Crystal	Symmetry	System	expt.	Theory	Remark	Result
tetragonal BaAl2ZrO6	I-42m, no. 121	-	-	SevenNet-l3i5 (machine-learned potential)	-	enthalpy of formation -2.9 eV/atom
tetragonal SrCaZr2O6	P4/mmm, no. 123	cell parameters taken from BaCaZr2O6	-	PBE	doubtful	hole effective mass (harmonic mean over directions) 1.315 m_0
trigonal PtNiAl3	P3m1, no. 156	-	-	PET-OMat-S (machine-learned potential)	-	K_0 140 GPa
tetragonal ScYAl2N4	P4/mmm, no. 123	-	-	SCAN	-	hole effective mass (harmonic mean over directions) 0.333 m_0
cubic GeSb	Fm-3m, no. 225	+3% biaxial strain parallel to (001)	-	PBE	-	D_calc 6.218 g/cm³; average nearest-neighbor distance 2.888 Å; minimum first-shell distance around Ge 2.888 Å; longest Ge–neighbour distance in the first coordination sphere 2.998 Å; lattice strain Δd/d_0 of the (001) planes -0.770 %
Zr3SSe5	-	sheet, on the lattice of Pt3SSe5	-	HSE06	-	E_vac − E_VBM 6.0 eV
monoclinic GeSi2O6	C2, no. 5	under uniaxial strain of -3% in the [100] direction	-	PBE	-	longest O–neighbour distance in the first coordination sphere 1.769 Å; mean transverse strain ε_trans 0.552 %
orthorhombic EuCoAl	Pnma, no. 62	-	-	PBE+U	-	enthalpy of formation -0.1 eV/atom
Sn4S2SeTe	Pm	on the lattice of Ge4S2SeTe	-	rev-vdW-DF2	-	density of electronic states g(E) within roughly 0.2 eV on either side of the Fermi level 0.083 states/eV per atom
Bi3In2GaSe6Te3	-	sheet	-	r²SCAN+D3(BJ)	doubtful	EA 4.2 eV
ScAuSi	P-6m2	-1.5% biaxial strain in the (0001) plane, other dimensions held	-	r2SCAN	-	average nearest-neighbor distance 2.577 Å; minimum first-shell distance around Si 2.464 Å; longest Si–neighbour distance in the first coordination sphere 3.146 Å
orthorhombic NbWMo2S8	Imm2, no. 44	+0.5% biaxial strain parallel to (010)	-	r²SCAN+D3(BJ)	-	density of electronic states g(E) within roughly 0.4 eV on either side of the Fermi level 0.210 states/eV per atom; E_strained − E_unstrained 0.806 meV atom⁻¹; mean biaxial stress (tension positive) 1.391 GPa
PbMnS3	P63mc	-	-	PBE	-	volume per atom 21 Å3/atom
trigonal SiGe	P3m1, no. 156	+0.75% biaxial strain parallel to (0001)	-	PBEsol	-	lowest zone-centre optic mode frequency (negative when imaginary) 69.21 cm^-1
InAl5Sb6	P31m	-	-	PBE	-	a-axis length 7.686 Å; cell length c 7.307 Å; D_calc 4.355 g/cm³; average nearest-neighbor distance 2.708 Å; minimum first-shell distance around Al 2.680 Å; longest Al–neighbour distance in the first coordination sphere 2.713 Å
trigonal Re2SSe2Te	P3m1, no. 156	-	-	PBE+D3(BJ)	-	volume per atom 20 Å3/atom
tetragonal SnSiTe	P4/nmm, no. 129	-	-	LDA+SOC	-	theoretical band-gap energy 0.0 eV
trigonal Al2AsP	P3m1, no. 156	+3% biaxial strain parallel to (10-10)	-	PBE	without LO-TO splitting	highest optical phonon frequency at Γ 388 cm^-1
orthorhombic RuNi2Si6	Immm, no. 71	-	-	PET-OMat-S (machine-learned potential)	-	enthalpy of formation -0.4 eV/atom
orthorhombic Ti2CdPb	Pmmm, no. 47	-0.75% biaxial strain parallel to (001)	-	PBE	-	volume per atom 20 Å3/atom
B1 ZnTe	-	-	ZnTe (F-43m): shear modulus 23.4 GPa, Young's modulus 60 GPa (polycrystal, 298 K), Poisson's ratio 0.31, longitudinal speed of sound 3.8 km/s (298 K)	PET-OMat-S (machine-learned potential)	-	Voigt–Reuss–Hill shear modulus 27.14 GPa; E_Hill 70.15 GPa; total energy per atom referenced to the wurtzite (B4) structure 296.6 meV atom⁻¹; ν (Hill average) 0.292; aggregate compressional wave velocity V_P 3.737 km/s; v_t (polycrystal) 2.024 km/s
trigonal W3MoS2Se6	P3m1, no. 156	under uniaxial strain of -2.4% in the [11-20] direction	-	GFN1-xTB (tight binding)	doubtful	conduction-band effective mass 0.75 m_0
hexagonal Cs2ThF6	P-62m, no. 189	-	-	HSE06	-	theoretical minimum vertical band gap 8.692 eV
tetragonal SnGe3	P-4m2, no. 115	chemically ordered, Pmm2	-	PET-OMat-S (machine-learned potential)	-	energy relative to the P-4m2 ordering -0.149 meV atom⁻¹